Computed values

- Bi2Si3O9 (P6_3/m), P = 6 GPa: evGW0@PBEsol calculated band gap 5.6 eV
- BeMg7S6Se2 (P3m1): PBEsol calculated band gap 2.6 eV
- AgNi8CuSn2 (P3m1): PBEsol mean atomic volume 12 Å³ per atom
- D019 Fe3Ge (P63/mmc), -2.4% biaxial strain in the (0001) plane: PBEsol net magnetic moment μ 1.5 μB/atom; vs experiment: unstrained Fe3Ge (Ni3Sn type (D019), P63/mmc): saturation moment per atom 1.65 μB (extrapolated to 0 K)
- C16H16N2Se4 (P-1): LDA (remark: doubtful) CBM effective mass 2.17 m0
- CaTiSeO6 (P-31m): SevenNet-0 (machine-learned potential) transverse wave speed c_T in a polycrystalline solid 2.806 km s⁻¹, elastic Debye temperature θ_D 399.1 K
- GdCu2 (Imma), (001) in-plane biaxial strain of +1.5%: SevenNet-l3i5 (machine-learned potential) mean atomic volume 19 Å³ per atom
- ScInS2 (P6_3/mmc), ε_biax = +1% in the (10-10) plane, all other strains zero: LDA calculated band gap 0.4 eV
- FeCoF6 (R-3): HISS maximum site-projected spin moment 4.305 Bohr magnetons
- SrAu5Zn (I-4m2): PBEsol calculated band gap 0.0 eV
- D019 WCo3 (P6_3/mmc), (10-10) in-plane biaxial strain of -0.8%: PET-OMat-S (machine-learned potential) mean atomic volume 11 Å³ per atom; vs experiment: unstrained WCo3 (P63/mmc): volume 11.69 Å³/atom (diffraction)
- SrMg2As2O8 (R-3): LAK calculated minimum direct band gap 4.610 eV
- In2Au2Sn3 (I4/mmm), under uniaxial strain of +0.5% in the [010] direction: PBEsol mean atomic volume 23 Å³ per atom
- IrCo5Al6 (Cmmm): r²SCAN calculated band gap 0.0 eV
- titanium sesquisulfide (R-3c): PBEsol+DMFT max. long-lived d moment (PM state) 0.240 Bohr magnetons, largest instantaneous d-electron local moment 1.524 Bohr magnetons, quasiparticle mass renormalization 1.278
- NbWZr2S8 (P3m1), P = 1 GPa: r2SCAN+D3(BJ)-ATM calculated band gap 0.0 eV
- Ta2W3Ti2 (R-3m): r2SCAN+SOC E_form 0.0 eV per atom
- Pb2Si5C (P3m1): PBEsol D(E) averaged from about 0.2 eV below to about 0.2 eV above E_F 0.331 states/eV per atom
- In2Ga3P4Sb (R3m), -4.5% uniaxial strain along [11-20]: r²SCAN cell parameter a 4.083 Å, c-axis length 50.51 Å, theoretical density 4.828 g/cm3, ⟨d_NN⟩ 2.417 Å, shortest In–neighbor distance in the first coordination shell 2.501 Å, largest In–ligand distance in the first coordination shell 2.558 Å
- Mn4Co5 (I4/mmm), under uniaxial strain of +3.6% in the [100] direction: PBEsol D(E) averaged from about 0.2 eV below to about 0.2 eV above E_F 1.384 states/eV per atom, near-E_F spin polarization 19.02 %, maximum site-projected spin moment 2.373 Bohr magnetons, energy relative to the unstrained structure 5.954 meV per atom, σ (uniaxial, tension positive) 4.745 GPa
- Hf3Zr3CoBi2 (P-62m), (0001) in-plane biaxial strain of -1%: PBEsol+DMFT calculated band gap 0.0 eV
- PtSeBr (C2/m): r2SCAN+rVV10 mean atomic volume 25 Å³ per atom
- BaMg2Si2O7 (C2/c), +2% uniaxial strain along [100]: PET-OMAD-S (machine-learned potential) energy relative to the unstrained structure 0.992 meV per atom, σ (uniaxial, tension positive) 1.151 GPa
- Mo3MnSn2C2 (P3m1): r²SCAN mean atomic volume 15 Å³ per atom
- C3I3N3 (R-3c), P = 3 GPa: HSE06+D3 (remark: doubtful) hole conductivity effective mass (directional harmonic mean) 2.116 m0
- Na2H11PO8 (Pmn2_1), under uniaxial strain of +3% in the [100] direction: rVV10 energy relative to the unstrained structure 1.120 meV per atom, σ (uniaxial, tension positive) 1.254 GPa
- Hf2TaSnS8 (P3m1): r2SCAN+rVV10 mean atomic volume 22 Å³ per atom
- L12 AgCu3 (Pm-3m): SevenNet-l3i5 (machine-learned potential) E_form 0.1 eV per atom
- NbMn2Te6 (C2/m), (010) in-plane biaxial strain of +0.8%: r2SCAN+rVV10 net magnetic moment μ 0.5 μB/atom
- Ba3Ge4 (Immm): N12 calculated band gap 0.0 eV
- LiTaO3 (Cmcm): AM05 mean atomic volume 14 Å³ per atom; vs experiment: LiTaO3 (R3c): volume 10.56 Å³/atom (diffraction)
- Co5Ni3Mn2 (Amm2): SevenNet-l3i5 (machine-learned potential) bulk elastic modulus 206 GPa